First-principles data

AgCuS (Pnma) | PET-OMAD-S (machine-learned potential) | volume: 16.8 Å^3/atom [experiment: AgCuS (Pmc21): volume = 17.63 Å³/atom (120 K, diffraction)]
InAl2P3 (P3m1) | rVV10 | volume: 20.1 Å^3/atom
marcasite-type FeP2 (Pnnm) | DFT (PBE) | volume: 12.7 Å^3/atom
NbSnS4 (P2/m) | optB88-vdW | volume: 22.5 Å^3/atom
BaCd2Sb2 (P-3m1) | DFT (PBEsol) | volume: 31.6 Å^3/atom
HfVO4 (Cmmm) | PET-OMat-S (machine-learned potential) | volume: 11.5 Å^3/atom
MgSn2Ge3O6 (Pmm2) | r2SCAN+rVV10 | volume: 15.3 Å^3/atom
SnGeSe3S (P1) | PBE+D3(BJ) | volume: 27.5 Å^3/atom
SnSiO4 (P2) | SevenNet-0 (machine-learned potential) | volume: 16.5 Å^3/atom
YCoO3 (R-3c) | DFT-LDA | volume: 9.7 Å^3/atom
Ba3CdFe2O6 (C2/m) | vdW-DF-cx | volume: 15.8 Å^3/atom
D0a NbNi3 | r2SCAN meta-GGA | volume: 12.0 Å^3/atom [experiment: volume = 12.44 Å³/atom (diffraction)]